Simulation summary

As measured, Fe3Sn (P63/mmc) has a = 5.463, c = 4.355 Å (powder X-ray diffraction). With DFT (PBEsol), we obtain for Fe₃Sn (space group P6₃/mmc) a lattice constant a of 5.352 Å and a lattice constant c of 4.253 Å.

With DFT (PBE), we obtain for In substituting for Hf (In(Hf)) in HfNbO₄ (space group P-4m2) (1 in 4) a lattice constant a of 3.566 Å, a lattice constant c of 5.273 Å, a mean distance from the doped site to its 4 nearest neighbours of 2.226 Å and a change in volume per atom of 1.791 %.

Calculations on Ni substituting for Mn in MnZn (space group Pm-3m) (6.25% Ni) with DFT (PBEsol) yield a lattice constant a of 2.929 Å, a mean distance from the doped site to its 8 nearest neighbours of 2.498 Å and a change in volume per atom of -0.766 %.

With DFT (PBEsol), we obtain for a film with its surfaces parallel to the (010) planes of Ga₂Se₃ (about 12 Å thick) a lattice constant a of 6.653 Å, a lattice constant b of 6.664 Å, a mean distance to the nearest neighbour of 2.379 Å and a height between the outermost atoms of 10.12 Å.

Calculations on GaAl3Sb2As2 (space group Amm2) with DFT (PBEsol) yield a lattice constant a of 4.187 Å, a lattice constant b of 8.367 Å and a lattice constant c of 11.83 Å.

With r2SCAN meta-GGA, we obtain for RbGaS2 (space group C2/c) a lattice constant a of 7.526 Å, a lattice constant b of 11.53 Å, a lattice constant c of 5.889 Å, a density of 3.156 g/cm³, a mean distance to the nearest neighbour of 2.588 Å and a mean distance from Rb to its 8 nearest neighbours of 3.594 Å.

Calculations on As substituting for Se (As(Se)) (site 1 of 4) in WMoS₂Se₂ (space group P3m1) (1 in 16) with PBE+D3(BJ) yield a lattice constant a of 3.218 Å, a lattice constant c of 24.68 Å, a mean distance from the doped site to its 3 nearest neighbours of 2.548 Å and a change in volume per atom of -0.474 %.

With DFT (PBEsol), we obtain for Mn3Sn (space group P63/mmc) a lattice constant a of 5.367 Å, a lattice constant c of 4.248 Å, a density of 8.886 g/cm³, a mean distance to the nearest neighbour of 2.494 Å and a shortest distance between two atoms of 2.429 Å.

With r2SCAN meta-GGA, we obtain for Sn substituting for Ga (site 1 of 2) in Ga2Al3As5 (space group Cm) (1 in 6) a lattice constant a of 7.032 Å, a lattice constant b of 4.054 Å, a lattice constant c of 16.57 Å, a mean distance from the doped site to its 4 nearest neighbours of 2.654 Å and a change in volume per atom of 2.462 %.

With DFT (PBEsol), we obtain for Se substituting for S (Se(S)) in pyrite-type NiS₂ (space group Pa-3) (12.5% Se) a lattice constant a of 5.566 Å, a mean distance from the doped site to its 4 nearest neighbours of 2.351 Å and a change in volume per atom of 2.472 %.

Calculations on Re₂Ni₄GaAl (space group C2/m) with DFT (PBEsol) yield a lattice constant a of 7.958 Å, a lattice constant b of 3.760 Å and a lattice constant c of 7.381 Å.

With DFT (PBEsol), we obtain for FeCSe₃ (space group R-3c) a lattice constant a of 5.758 Å and a lattice constant c of 16.75 Å.

In the lab, LiNbO3 (trigonal 3m, R3c) shows a density of 4.64 g/cm³ (single crystal). With DFT (PBEsol), we obtain for LiNbO₃ (space group C2/m) a lattice constant a of 5.021 Å, a lattice constant b of 9.617 Å, a lattice constant c of 5.037 Å, a density of 4.126 g/cm³, a mean distance to the nearest neighbour of 1.969 Å and a β of the conventional cell of 102.0 °.

With r2SCAN+D3(BJ), we obtain for HfTaTe4 (space group P-3m1) a lattice constant a of 3.829 Å and a lattice constant c of 13.57 Å.

In the lab, TiCo (Pm-3m) shows a = 2.991 Å. With DFT (PBEsol), we obtain for TiCo (space group Pm-3m) a lattice constant a of 2.935 Å, a density of 7.014 g/cm³, a mean distance to the nearest neighbour of 2.542 Å and a mean distance from Co to its 8 nearest neighbours of 2.542 Å.

Calculations on WGeSi (space group Cmcm) with DFT (PBEsol) yield a lattice constant a of 4.608 Å, a lattice constant b of 8.005 Å and a lattice constant c of 4.602 Å.

In experiments on NaH4N3C3O4 (P-1), a = 3.597, b = 9.126, c = 9.234 Å (on the paper's own axes). Calculations on NaH₄N₃C₃O₄ (space group P-1) with PBE+D3(BJ) yield a lattice constant a of 3.587 Å, a lattice constant b of 9.125 Å, a lattice constant c of 9.168 Å, a density of 1.897 g/cm³, a mean distance to the nearest neighbour of 1.224 Å and a mean distance from Na to its 11 nearest neighbours of 2.630 Å.

Calculations on In substituting for Mo (In(Mo)) in NbMoN₂ (space group P-6m2) (1 in 9) with DFT (PBEsol) yield a lattice constant a of 2.939 Å, a lattice constant c of 5.494 Å, a mean distance from the doped site to its 6 nearest neighbours of 2.274 Å and a change in volume per atom of 1.403 %.

Calculations on BiSbSeTe2 (space group C2/m) with PBE+D3(BJ) yield a lattice constant a of 19.82 Å, a lattice constant b of 4.244 Å, a lattice constant c of 7.366 Å, a density of 7.181 g/cm³, a mean distance to the nearest neighbour of 3.003 Å and a β of the conventional cell of 97.06 °.

With DFT (PBEsol), we obtain for Ag₂S (space group Cmcm) (under -1% of biaxial strain in the (001) plane) a lattice constant a of 4.620 Å, a lattice constant b of 6.851 Å and a lattice constant c of 7.313 Å.

Calculations on chalcopyrite MgSnAs₂ with r2SCAN meta-GGA yield a lattice constant a of 6.088 Å, a lattice constant c of 11.93 Å, a density of 4.402 g/cm³, a mean distance to the nearest neighbour of 2.618 Å and a shortest distance between two atoms of 2.617 Å.

With r2SCAN meta-GGA, we obtain for Ga substituting for Al (Ga(Al)) (site 2 of 3) in D023 ZrAl₃ (space group I4/mmm) (8.33% Ga) a lattice constant a of 3.995 Å, a lattice constant c of 17.21 Å, a mean distance from the doped site to its 12 nearest neighbours of 2.927 Å and a change in volume per atom of -0.186 %.

Calculations on In2GaAl2P5 (space group R3m) with DFT (PBEsol) yield a lattice constant a of 3.977 Å and a lattice constant c of 48.80 Å.

With PBE+D3(BJ), we obtain for Te substituting for Se (Te(Se)) in 2H-WSe₂ (space group P6₃/mmc) (1 in 16) a lattice constant a of 3.289 Å, a lattice constant c of 12.87 Å, a mean distance from the doped site to its 3 nearest neighbours of 2.700 Å and a change in volume per atom of 1.518 %.